Calculated properties

compound  system  functional  volume per atom [Å^3/atom]  observed
MoSi2-type PdZr₂  -  DFT-HSE06  20  volume 19.87 Å³/atom (diffraction)
β-silicon carbide  (111) biaxial strain, ε = -0.5%  DFT-PBEsol  10  unstrained SiC (F-43m): volume 10.35 Å³/atom (diffraction)